Computed values

At the PET-OMATPES (a learned potential that was trained on r2SCAN), at its own relaxed structure and not DFT's level, NaCl shows a volume of 21.8 Å³ per atom. In the lab, it shows a volume of 22.43 Å³/atom (diffraction). According to DFT-PBEsol, delta-Y2S3 (P21/m) has a volume of 23.0 Å³ per atom. Experimentally, Y2S3 (P21/m) has a volume of 23.57 Å³/atom (293 K, diffraction). At the DFT-PBEsol level, tetragonal Mn$_2$B (I4/mcm, No. 140) shows a volume of 8.5 Å³ per atom. Experimentally, it has a volume of 9.29 Å³/atom (diffraction). At the PBE+D3 level, Dy2O3 (Ia-3) shows a volume of 14.9 Å³ per atom. Experiment gives Dy2O3 (Ia-3) a volume of 15.01 Å³/atom (diffraction). At the HSEsol level, hcp Er shows a volume of 30.5 Å³ per atom. Experiment gives it a volume of 30.50 Å³/atom (43 K, diffraction). At the LAK level, MnNa$_2$Ge$_2$Se$_6$ (I4/mcm, No. 140) shows a volume of 28.1 Å³ per atom. Experimentally, it has a volume of 26.19 Å³/atom (153 K, diffraction). According to DFT (r2SCAN), ZnBa$_2$Si$_2$O$_7$ (C2/c, No. 15) has a volume of 14.9 Å³ per atom. As measured, it has a volume of 14.81 Å³/atom (293 K, diffraction). At the r2SCAN-L level, Heusler AlTaNi$_2$ shows a volume of 13.2 Å³ per atom.